DFT results

- tetragonal SrPbRu₂O₆ in #121, biaxial ε_∥ = -1%, (110) plane: WC net magnetic moment 0.3 μB per atom
- BaSr3V2O8 in Cm: DFT-r2SCAN net magnetic moment 0.0 μB per atom
- γ′-AlNi3 in Pm-3m, on the lattice of MnNi3: r²SCAN+rVV10 net magnetic moment 0.2 μB per atom [experimental value: unstrained AlNi3 (Pm-3m): saturation moment per atom = 0.0563 μB (magnetization measurement)]
- cubic Ba₂OsGaO₆ in #225, at the lattice parameters of Sr₂OsGaO₆: DFT-PBEsol net magnetic moment 0.3 μB per atom
- tetragonal Mn₂FeNi in #123, biaxial ε_∥ = -1.5%, (100) plane: DFT-PBEsol net magnetic moment 1.8 μB per atom
- Li3Ni3TeO8 in R-3m: DFT-PBEsol net magnetic moment 0.3 μB per atom
- SrRuO3 in Imma: DFT-PBEsol net magnetic moment 0.4 μB per atom [experimental value: SrRuO3 (Pnma): net moment = 0.324 μB/atom (roughly, extrapolated to 0 K, by SQUID magnetometry, on a single crystal)]
- orthorhombic FePtB₂ in #74, at the lattice parameters of FeNiB₂: DFT-PBEsol net magnetic moment 0.1 μB per atom
- cubic thallium manganese trifluoride in #221, at the lattice parameters of KMnF₃: DFT-PBE net magnetic moment 1.0 μB per atom
- BaFePO5 in C2: PBE+U net magnetic moment 0.2 μB per atom
- cubic Mn₃Pd in #221: DFT-PBE (remark: not the ground state) net magnetic moment 0.4 μB per atom
- D03 triiron aluminide, under an applied pressure of 5 GPa: DFT-r2SCAN net magnetic moment 1.8 μB per atom [experimental value: Fe3Al (Fm-3m) at ambient pressure: saturation moment per atom = 1.3 μB]
- hexagonal InFeO₃ in #194, [0001]–[112̄0] shear strain: +3.6%: DFT (LDA) net magnetic moment 0.5 μB per atom
- orthorhombic TaV₃O₈ in #38: DFT-r2SCAN net magnetic moment 0.3 μB per atom
- tetragonal Sr₂TiRuO₆ in #123, [100]–[001] shear strain: +1.5%: DFT-PBE net magnetic moment 0.1 μB per atom
- tetragonal Co₃Pt₂Cu₃ in #99, (001) in-plane biaxial strain of -3%, no out-of-plane cell relaxation: DFT (LDA) net magnetic moment 0.6 μB per atom
- O3-NaVS₂ in #166: DFT-r2SCAN net magnetic moment 0.5 μB per atom
- FeCo2Pd in P4/mmm: MS2 net magnetic moment 1.6 μB per atom
- NiCoO2 in R-3m, on the lattice of PtCoO2: DFT-PBEsol net magnetic moment 0.2 μB per atom
- hexagonal manganese diboride in #191: DFT-PBE (remark: not the ground state) net magnetic moment 0.6 μB per atom [experimental value: saturation moment per atom = 0.0833 μB (AlB2 type, bulk magnetic measurements)]
- Zr3VN4 in Pm-3m, +1% biaxial strain in the (001) plane, other dimensions held: DFT-PBEsol net magnetic moment 0.0 μB per atom
- tetragonal HfZrCo₆B in #99, biaxial ε_∥ = -3.6%, (100) plane: DFT-PBE net magnetic moment 0.3 μB per atom
- orthorhombic MoMn in #65: LAK (remark: doubtful) net magnetic moment 1.2 μB per atom
- rutile NiF2 in P42/mnm: optB86b-vdW net magnetic moment 0.0 μB per atom
- monoclinic Hf₂WTiO₈ in #6: DFT (LDA) net magnetic moment 0.0 μB per atom
- cubic LuTbMn₄ in #216: DFT-PBEsol net magnetic moment 0.7 μB per atom
- cubic manganese monotelluride in #225, FM: DFT-HSE06 net magnetic moment 2.5 μB per atom
- orthorhombic CaV₂P₂O₁₀ in #43: DFT-r2SCAN net magnetic moment 0.1 μB per atom
- tetragonal Pb₂TiTaO₆ in #123, uniaxial strain ∥ [100]: -1%: DFT-PBEsol (remark: doubtful) net magnetic moment 0.1 μB per atom
- cubic Mn₃InN in #221: DFT-PBE net magnetic moment 0.7 μB per atom [experimental value: saturation moment per atom = 0.618 μB (perovskite, ferromagnetic, per Mn atom)]
- orthorhombic Sr₂CoTl₂O₆ in #64: PBE+U net magnetic moment 0.2 μB per atom
- monoclinic CdMnO₂ in #12: WC net magnetic moment 0.0 μB per atom